Calculations on ordered Ga0.5Al1.5O3 (space group R3) (+1.2% (0001) biaxial strain) with HSE06@PBE yield a theoretical smallest direct gap of 6.013 eV. As measured, Ga0.5Al1.5O3 (alloy, R-3c) has a band gap of 7.88 eV (film, XPS energy-loss onset).
Calculations on AuCu2SbO4 (space group P2/m) with r²SCAN yield a theoretical band gap of 0.0 eV.
Calculations on ordered Mg0.5Zn0.5O (space group Cm) with PBE0 yield a theoretical smallest direct gap of 4.377 eV. Measurements on Mg0.5Zn0.5O (alloy, P63mc) find a band gap of 4.5 eV (film).
Calculations on GeC (space group Pnnm) with GGA-PBEsol yield a lowest optical phonon at the zone centre (negative if imaginary) of 128.8 cm⁻¹.
Calculations on ordered W0.5Mo0.5Te2 (space group P-3m1) (+0.75% (0001) biaxial strain) with rev-vdW-DF2 yield a lattice constant a of 3.561 Å, a lattice constant c of 28.07 Å, a density of 8.512 g/cm³, a mean distance to the nearest neighbour of 2.739 Å, a shortest distance from W to its first shell of neighbours of 2.741 Å and a longest distance from W to its first shell of neighbours of 2.741 Å.
Calculations on Co2Cu (space group I4/mcm) with GGA-PBEsol yield a magnetic moment of 1.1 μB per atom.
With GGA-PBEsol, we obtain for Pt2HgCoO4 (space group P2/m) a volume of 12 Å³ per atom.
Calculations on ordered Hf0.5Zr0.5N (space group Pmmn) with LDA (remark: doubtful: it includes the strain energy of another functional's geometry) yield an energy relative to the P-6m2 order of -0.945 meV/atom.
With Stillinger-Weber (force field), we obtain for hexagonal gallium mononitride a bulk modulus of 206 GPa. As measured, GaN (P63mc) has a bulk modulus of 193 GPa (hexagonal, Voigt average of measured single-crystal stiffnesses).
Calculations on a sheet of SnBiSbTe4 with HSE yield a theoretical smallest direct gap of 1.038 eV.
Calculations on Ga2PAs (space group P3m1) (+1.5% biaxial strain in the (0001) plane) with GGA-PBEsol yield an electron effective mass of 0.08 electron masses.
With SevenNet-l3i5 (machine-learned potential), we obtain for Sr2CaTi3O9 (space group P4/mmm) a volume of 12 Å³ per atom.
With GGA-PBEsol, we obtain for strontium iron molybdenum oxide (space group Fm-3m) a magnetic moment of 0.4 μB per atom. Measurements on Sr2FeMoO6 (perovskite, Fe/Mo ordered) find a saturation moment per atom of 0.4 μB (approximate, low temperature, extrapolated to full Fe/Mo order, neutron powder diffraction).
With PBE+D3(BJ), we obtain for dibismuth tritelluride (space group R-3m) (-0.8% (0001) biaxial strain) a theoretical smallest direct gap of 0.301 eV. As measured, unstrained Bi2Te3 (R-3m) has a smallest direct gap of 0.18 eV.
Calculations on AlInGa4P4As2 (space group Cm) (+2% (100) biaxial strain) with GGA-PBEsol yield an electron effective mass of 0.08 electron masses.
With PBE+D3(BJ), we obtain for tetragonal bismuth(III) oxychloride (space group P4/nmm) (-1% uniaxial deformation along [001]) a mean transverse strain of 0.194 %.
With PET-OMat-S (machine-learned potential), we obtain for NbMoN2 (space group R-3m) a formation energy of -0.5 eV per atom.
Calculations on copper aluminum dioxide (space group R-3m) with r2SCAN+D4 yield a volume of 9 Å³ per atom. Measurements on it find a volume of 10.04 Å³/atom (diffraction).
Calculations on bismuth selenide bromide (space group Pnma) with PBE+D3(BJ) yield a formation energy of -0.7 eV per atom.
Calculations on Pd3Rh3SbBi5 (space group Cm) (-1.2% uniaxial strain along [010]) with MACE-MPA-0 (machine-learned potential) yield a volume of 22 Å³ per atom.
With AM05, we obtain for AlCu (space group P-6m2) (+2% uniaxial strain along [1-100]) a density of states within about 0.2 eV of the Fermi level of 0.244 states/eV per atom, a mean Fermi velocity of 8.336 10⁵ m/s, an energy relative to the unstrained cell of 1.475 meV/atom and a uniaxial stress, positive in tension of 2.272 GPa.
With PET-OMAD-S+D3(BJ) (machine-learned potential), we obtain for wurtzite CdSe (space group P63mc) (+3% uniaxial strain along [0001]) a volume of 28 Å³ per atom. Experiment gives unstrained CdSe (P63mc) a volume of 28.05 Å³/atom (diffraction).
Calculations on Mn7SbO12 (space group Cm) with r²SCAN yield a largest spin moment on one atom of 3.920 μB.
With GGA-PBEsol, we obtain for TiIrO4 (space group Cmmm) (+2% uniaxial deformation along [001]) a longest distance from Ti to its first shell of neighbours of 1.981 Å and a mean transverse strain of -0.663 %.
Calculations on MgZn2Se3 (space group P3m1) with GGA-PBEsol yield a volume of 24 Å³ per atom.
Calculations on Ir3Pt (space group Pm-3m) with GGA-PBEsol yield a volume of 14 Å³ per atom.
Calculations on SrCaHfSnO6 (space group F-43m) with revTPSS (remark: doubtful) yield a hole mass (harmonic mean over directions) of 1.166 m_e.
With HSE, we obtain for ordered Si0.5Ge0.5 (space group P3m1) a theoretical smallest direct gap of 1.584 eV.
Calculations on Ga5AlN6 (space group R3) with r²SCAN yield an electron effective mass of 0.21 electron masses.
With PET-OMat-S (machine-learned potential), we obtain for PdPtSi2 (space group Pmc2_1) a volume of 15 Å³ per atom.
Calculations on Li2ScTaS4 (space group P2/m) with PET-OMAD-S (machine-learned potential) yield a volume of 16 Å³ per atom.
Calculations on β-tridymite silicon(IV) oxide (+2% (0001) biaxial strain) with CHGNet 0.3.0 (machine-learned potential) yield a volume of 18 Å³ per atom. Experimentally, unstrained SiO2 (P63/mmc) has a volume of 15.23 Å³/atom (diffraction).